- triclinic C30H24CoN8O10 in P-1, triclinic: r2SCAN+rVV10 volume 9.3 Å³/atom
- trigonal Ni2CeBaAs2 in P-3m1, trigonal: r²SCAN volume 21.3 Å³/atom
- triclinic C13H13N3O2S in P-1, triclinic: r2SCAN+rVV10 volume 9.6 Å³/atom
- rhombohedral V3CrZn2O8 in R-3, rhombohedral: r2SCAN+U volume 10.6 Å³/atom
- orthorhombic AgLa3O in Cmcm, orthorhombic: r2SCAN+rVV10 volume 25.3 Å³/atom
- rhombohedral MgSbBr6 in R-3m, rhombohedral: r2SCAN+rVV10 volume 39.2 Å³/atom
- monoclinic Bi2Hf3Te2 in C2/m, monoclinic: r2SCAN+rVV10 volume 27.1 Å³/atom
- monoclinic TlSbO2 in C2/c, monoclinic: r2SCAN+rVV10 volume 19.9 Å³/atom
- monoclinic Ba6Si2I3Cl in C2/m, monoclinic: r2SCAN+rVV10 volume 41.3 Å³/atom
- orthorhombic W2NbTaS8 in Pmm2, orthorhombic: r2SCAN+rVV10 volume 18.9 Å³/atom
- monoclinic AuCs3Se in P21/m, monoclinic: r2SCAN+rVV10 volume 41.0 Å³/atom
- tetragonal C20H20AgF6N4P in I-4, tetragonal: r2SCAN+rVV10 volume 10.1 Å³/atom
- Mg6AgAu in P-6m2: r²SCAN volume 19.3 Å³/atom
- triclinic C9H14N2O4Pt in P-1, triclinic: r2SCAN+rVV10 volume 8.3 Å³/atom
- rhombohedral Bi2Sr3 in R-3c, rhombohedral: r2SCAN+rVV10 volume 45.5 Å³/atom
- C3H9AlO9 in R-3: r2SCAN+rVV10 volume 9.9 Å³/atom [lab value: volume 10.16 Å³/atom (150 K, diffraction)]
- Heusler InAg2La: r²SCAN volume 23.3 Å³/atom [lab value: volume 22.90 Å³/atom (diffraction)]
- Hf2Ti3In3 in Immm: r²SCAN volume 20.0 Å³/atom
- orthorhombic CeSI in Pbca, orthorhombic: r2SCAN+rVV10 volume 30.9 Å³/atom [lab value: volume 30.90 Å³/atom (diffraction)]
- monoclinic PuAgRbSe2S in P21/m, monoclinic: r2SCAN+rVV10 volume 28.1 Å³/atom
- tetragonal CuTl2RbCl5 in I422, tetragonal: r2SCAN+U+rVV10 volume 27.5 Å³/atom
- CsGdCrS3 in Cmcm: r2SCAN+rVV10 volume 27.4 Å³/atom
- triclinic YbH6S4O16 in P-1, triclinic: r2SCAN+rVV10 volume 11.8 Å³/atom
- orthorhombic Bi3Ba7N2 in Cmmm, orthorhombic: r2SCAN+rVV10 volume 34.4 Å³/atom